DFT results

PET-OMAD-S (machine-learned potential) run on Nb2MoRu (Fm-3m, cubic) finished: bulk modulus K = 224 GPa
r²SCAN run on BaMgSbF (P4/nmm, tetragonal) finished: bulk modulus K = 42 GPa
PET-OMat-S (machine-learned potential) run on Au2CuAl (Cmmm, orthorhombic) finished: bulk modulus K = 129 GPa
PET-OMat-S (machine-learned potential) run on AgIrZn2 (I-4m2, tetragonal) finished: bulk modulus K = 137 GPa
PET-OMAD-S (machine-learned potential) run on CrB (Cmcm) finished: bulk modulus K = 276 GPa; vs measured: bulk modulus 269 GPa (powder, X-ray diffraction under hydrostatic compression)
PET-OMAD-S (machine-learned potential) run on IrCuZnSn (I-4m2, tetragonal) finished: bulk modulus K = 162 GPa
MACE-MPA-0+D3(BJ) (machine-learned potential) run on Cs2NaIrO6 (Fm-3m, cubic) finished: bulk modulus K = 40 GPa
SevenNet-0 (machine-learned potential) run on La2RuCuC (P4/mmm, tetragonal) finished: bulk modulus K = 85 GPa